Calculated properties

Formula  Space group  System  Functional  Remark  Result  experiment
Ni2Ir4GaAl  P4/mmm  -  DFT (PBEsol)  -  B0 260 GPa  -
Mg₇Pt₃  Im3̄m, No. 229  -  DFT (PBEsol)  doubtful  D(E) averaged from about 0.4 eV below to about 0.4 eV above EF 0.357 states/eV per atom  -
ZnTiO3  Pnma  on the lattice of CdTiO3  DFT (PBEsol)  -  theoretical bandgap 2.28 eV  unstrained ZnTiO3 (R-3): band gap = 3.06 eV
Co₂MnGe  Fm3̄m, No. 225  +1.5% equibiaxial strain in (001)  HSE06 hybrid DFT  -  net spin moment 1.54 μB per atom  unstrained Co2MnGe (Fm-3m): saturation moment per atom = 1.232 μB
Al₃CoW₂  R3̄m, No. 166  +3% equibiaxial strain in (0001)  BLYP  -  D(E) averaged from about 0.2 eV below to about 0.2 eV above EF 0.318 states/eV per atom  -
CrTa₂Ba₃O₉  P3̄m1, No. 164  under uniaxial strain of +1% in the [0001] direction  r²SCAN+rVV10  -  mean atomic volume 13.2 Å^3/atom  -
LaMg₂Sr  Fm3̄m, No. 225  -  PET-OMat-S (machine-learned potential)  -  mean atomic volume 33.7 Å^3/atom  -
AlMo₈  C2/m, No. 12  -  SevenNet-0 (machine-learned potential)  -  formation energy -0.04 eV/atom  -
HfZnCu₂S₄  I4̄, No. 82  -  DFT (PBEsol)  -  mean atomic volume 19.2 Å^3/atom  -
Na₂CaI₄  C2/m, No. 12  -  EV93  doubtful  directional harmonic mean hole mass ⟨1/mh*⟩⁻¹ 1.101 m0  -
B₂NP  -  nanosheet  r2SCAN meta-GGA  -  mean nearest-neighbour distance 1.566 Å; geometric thickness (center to center of the outermost atoms) 1.890 Å; a 4.894 Å; unit cell dimension b 5.135 Å; mean distance between the phosphorus site and the 3 closest atoms 1.886 Å  -
elemental nitrogen (N)  Immm, No. 71  -  HSE06+D3(BJ)  -  theoretical bandgap 9.30 eV  N2 (Pa-3): optical gap = 8.5 eV (film, 6 K, VUV absorption)
Co7Ir  P4/mmm  -  HSE06 hybrid DFT  doubtful: the cell isn't fully relaxed  mean atomic volume 12.2 Å^3/atom  -
LaHAt₂  R3m, No. 160  in the unit cell of LaFAt₂  DSH  -  theoretical minimum direct band gap 4.227 eV  -
Ga₅Pt₂  R3̄m, No. 166  -  PET-OMAD-S (machine-learned potential)  -  B0 95 GPa  -
Ag₆SbPSe₆  R3, No. 146  -  MACE-MPA-0 (machine-learned potential)  -  mean atomic volume 25.5 Å^3/atom  -